Computed values

Crystal & Symmetry & measured & Method & Volume per atom [Å³ per atom] \\
\hline
Ti4PdPt3Sn2Si2 & Cmm2 & - & PET-OMAD-S (machine-learned potential) & 17.9 \\
rock salt stannous telluride & - & volume 31.11 Å³/atom (diffraction) & GGA-PBEsol & 30.9 \\
RbNaF2 & P4/mmm & - & SevenNet-l3i5 (machine-learned potential) & 19.5 \\
Al4SnSiO10 & Amm2 & - & GGA-PBEsol & 10.2 \\
InAl3O6 & R3 & - & SevenNet-l3i5 (machine-learned potential) & 9.7 \\
PtCu3 & Pm-3m & - & GGA-PBE & 13.0 \\
TaPbSe2 & P-6m2 & volume 23.96 Å³/atom (diffraction) & LDA & 23.0 \\
Ge2STe & Cm & - & PET-OMAD-S (machine-learned potential) & 23.1 \\
PtNiCuAl3 & P4mm & - & GGA-PBEsol & 13.1 \\
LiFe6Si2Ge2 & R3m & - & GGA-PBEsol & 11.9 \\
InGaAs2 & P3m1 & - & PET-OMat-S+D3(BJ) (machine-learned potential) & 25.8 \\
zirconium titanate (ZrTiO4) & P2/c & - & rigid-ion Morse (force field) & 12.8 \\